Calculated properties

Compound	Space group	Case	Theory	Remark	Result	lab value
NbSn3S8	-	sheet	DFT-HSE06	-	theoretical largest eigenvalue gap in the neighborhood of the Fermi level 0.529 eV	-
wurtzite ZnS	-	boron replacing zinc, substitution level 1/18	DFT-PBEsol	doubtful	M_tot per cell 0.248 Bohr magnetons; maximum local spin moment 0.027 Bohr magnetons	-
BaSi2	#12	-	DFT-r2SCAN	-	atomic volume 26.0 Å3/atom	BaSi2 (P-3m1): volume = 25.20 Å³/atom (diffraction)
In4CuNi	-	(101) thin film, approx. thickness: 7 Å, orientation: {111} (parent cubic basis), substitution: Au for outermost In	DFT-PBEsol	-	DOS within ~0.2 eV of E_F 0.426 states/eV per atom	-
AuLaSrGe	#216	-	SG4	-	DOS within ~0.4 eV of E_F 0.349 states/eV per atom	-
IrNbSr	#129	zirconium replacing niobium (Zr_Nb), 1-in-8 replacement	DFT-HSE06	-	ΔE_sub -0.56 eV	-
GaInAsSb	#8	neutral indium-on-gallium antisite defect (In_Ga) (site 1 of 3), 36-site supercell	DFT-HSE06	-	theoretical occupied-unoccupied gap 0.118 eV	-
Ti5NbCo4	P4/mmm	-	PET-OMat-S (machine-learned potential)	-	second-order elastic constant C44 62.07 GPa; Poisson's ratio (Voigt–Reuss–Hill average) 0.351; aggregate compressional wave velocity V_P 5.666 km/s; transverse acoustic velocity v_T in polycrystalline form 2.716 km/s; θ_D from elastic constants 376.4 K	-